DFT results

At the revTPSS level, InAlNSb in P3m1 shows a DOS near E$_F$ (about ±0.2 eV) of 0.211 states/eV per atom.
According to PBEsol, a sheet of Bi$_2$TiZrBr$_2$ has a DOS near E$_F$ (about ±0.2 eV) of 0.653 states/eV per atom and a maximum local spin moment of 0.001 μB.
According to BLYP, CuCo in P6$_3$/mmc has a DOS near E$_F$ (about ±0.2 eV) of 0.963 states/eV per atom, an average electron speed at the Fermi level of 3.289 10⁵ m/s, an electron spin polarization in an energy window around E$_F$ of -65.94 % and a maximum local spin moment of 1.573 μB.
According to RPBE, Mo$_2$WZrN$_4$ in P2/m (+3% [010] uniaxial strain) has a DOS near E$_F$ (about ±0.2 eV) of 0.462 states/eV per atom.
According to PBE, Ge2SbGaTe5 in P3m1 (-1.6% biaxial strain in the (0001) plane) has a DOS near E$_F$ (about ±0.2 eV) of 0.321 states/eV per atom.
At the MS2 level, CuZr$_3$ in Pm$\bar{3}$m shows a DOS near E$_F$ (about ±0.2 eV) of 1.264 states/eV per atom and an average electron speed at the Fermi level of 2.754 10⁵ m/s.
At the PBEsol+SOC level, V$_2$CuAuSe$_4$ in P$\bar{6}$m2 (pressure: 15 GPa) shows a DOS near E$_F$ (about ±0.2 eV) of 0.405 states/eV per atom.
At the PBEsol level, lutetium nickel borocarbide in I4/mmm (-0.75% [110] uniaxial strain) shows a DOS near E$_F$ (about ±0.2 eV) of 0.482 states/eV per atom, a strain energy of 0.580 meV atom⁻¹ and a uniaxial normal stress (compression negative) of -2.551 GPa.
According to PBEsol, PtRu$_3$ in Pm$\bar{3}$m (in the Fe$_3$Pt lattice) has a DOS near E$_F$ (about ±0.2 eV) of 0.839 states/eV per atom, an average electron speed at the Fermi level of 6.842 10⁵ m/s, a VRH shear modulus G of 291.9 GPa, a Young's modulus (Voigt–Reuss–Hill average) of 743.5 GPa, an elastic stiffness constant C$_{11}$ of 819.2 GPa and an elastic stiffness constant C$_{12}$ of 412.2 GPa.
At the r2SCAN+rVV10 level, Hg$_2$SSe in Amm2 shows a DOS near E$_F$ (about ±0.2 eV) of 0.327 states/eV per atom and an average electron speed at the Fermi level of 5.568 10⁵ m/s.
According to r2SCAN, a sheet of Mo$_2$NbTaSe$_8$ (uniaxial ΔL/L$_0$ = -0.75% along the in-plane direction orthogonal to a shortest lattice vector) has a DOS near E$_F$ (about ±0.2 eV) of 0.496 states/eV per atom, a strain energy of 0.647 meV atom⁻¹ and an in-plane uniaxial stress (+ tensile, − compressive) of -0.774 N/m.
According to rSCAN, WC-type NbN in P-6m2 has a DOS near E$_F$ (about ±0.2 eV) of 0.088 states/eV per atom.
According to PBEsol, a sheet of GeSnTe$_4$ (remark: doubtful) has a DOS near E$_F$ (about ±0.2 eV) of 0.557 states/eV per atom.
According to PBEsol, La2Mn2I in P-6m2 (+3% shear strain between [1-100] and [0001]) has a DOS near E$_F$ (about ±0.2 eV) of 1.096 states/eV per atom, a strain energy of 2.206 meV atom⁻¹ and a shear stress τ of 0.953 GPa.
At the PBE level, TiHfB$_2$ in P2$_1$/m (under biaxial strain of +0.5% in the (001) plane) shows a DOS near E$_F$ (about ±0.2 eV) of 0.514 states/eV per atom, a strain energy of 0.631 meV atom⁻¹ and an average in-plane stress (σ$_{xx}$ + σ$_{yy}$)/2 (tensile > 0) of 2.155 GPa.
At the PBEsol level, Cu$_2$Ir in P$\bar{3}$m1 (under biaxial strain of -3% in the (0001) plane) shows a DOS near E$_F$ (about ±0.2 eV) of 0.581 states/eV per atom and a strain energy of 42.26 meV atom⁻¹.
According to LDA, TiWRuCu in P4mm has a DOS near E$_F$ (about ±0.2 eV) of 0.727 states/eV per atom and an average electron speed at the Fermi level of 3.227 10⁵ m/s.
At the LDA level, TlZnScC$_2$ in P$\bar{4}$m2 (pressure: 5 GPa) (remark: doubtful) shows a DOS near E$_F$ (about ±0.2 eV) of 0.139 states/eV per atom.
At the PBEsol level, dimagnesium plumbide in Fm$\bar{3}$m shows a DOS near E$_F$ (about ±0.2 eV) of 0.097 states/eV per atom.
At the PBEsol level, Ir$_6$WNb in P$\bar{6}$m2 shows a DOS near E$_F$ (about ±0.2 eV) of 0.445 states/eV per atom.
At the PBE level, MnNaP in P4/nmm shows a DOS near E$_F$ (about ±0.2 eV) of 0.515 states/eV per atom, an electron spin polarization in an energy window around E$_F$ of -33.55 % and a maximum local spin moment of 1.415 μB. Experimentally, it has an ordered moment of 3.63 μB (for Mn, at 15 K, by neutron diffraction).
At the SCAN level, Ni$_6$CoPt in R$\bar{3}$m shows a DOS near E$_F$ (about ±0.2 eV) of 0.948 states/eV per atom, an electron spin polarization in an energy window around E$_F$ of -68.77 % and a maximum local spin moment of 2.077 μB.
At the LDA level, NiPdPtRu$_3$ in Pmm2 (under biaxial strain of +2% in the (001) plane) shows a DOS near E$_F$ (about ±0.2 eV) of 1.555 states/eV per atom.
At the TPSS level, AlTa in P4/mmm shows a DOS near E$_F$ (about ±0.2 eV) of 0.395 states/eV per atom and an average electron speed at the Fermi level of 5.912 10⁵ m/s.
At the PBE level, KFeSe2 in C2/c (remark: not the ground state) shows a DOS near E$_F$ (about ±0.2 eV) of 0.437 states/eV per atom, an electron spin polarization in an energy window around E$_F$ of 51.32 % and a maximum local spin moment of 2.460 μB. Experiment gives it an ordered moment of 3 μB (powder, for Fe, neutron diffraction).
According to r2SCAN, A15-type V$_3$Ge (under biaxial strain of -3% in the (001) plane) has a DOS near E$_F$ (about ±0.2 eV) of 1.099 states/eV per atom, a strain energy of 23.82 meV atom⁻¹ and an average in-plane stress (σ$_{xx}$ + σ$_{yy}$)/2 (tensile > 0) of -10.87 GPa.
According to PBE, SnSi$_3$C$_2$Ge$_2$ in Cm (under biaxial strain of -0.5% in the (001) plane) has a DOS near E$_F$ (about ±0.2 eV) of 0.098 states/eV per atom, a strain energy of 0.470 meV atom⁻¹ and an average in-plane stress (σ$_{xx}$ + σ$_{yy}$)/2 (tensile > 0) of -0.905 GPa.
At the PBE level, SnHfP$_2$I$_2$ in Pm shows a DOS near E$_F$ (about ±0.2 eV) of 0.319 states/eV per atom.
According to r2SCAN, PdHg in P4/mmm (on the lattice of PdZn) has a DOS near E$_F$ (about ±0.2 eV) of 0.303 states/eV per atom and an average electron speed at the Fermi level of 9.229 10⁵ m/s.
At the optB88-vdW level, W$_2$ZrN$_3$ in P$\bar{3}$m1 shows a DOS near E$_F$ (about ±0.2 eV) of 0.456 states/eV per atom.
According to PBEsol, Al$_2$NiNb in I$\bar{4}$m2 (in the NbRuAl$_2$ lattice) has a DOS near E$_F$ (about ±0.2 eV) of 0.862 states/eV per atom, an average electron speed at the Fermi level of 2.714 10⁵ m/s and a maximum local spin moment of 0.000 μB.
According to RPBE, rock salt beryllium telluride has a DOS near E$_F$ (about ±0.2 eV) of 0.309 states/eV per atom and an average electron speed at the Fermi level of 6.920 10⁵ m/s.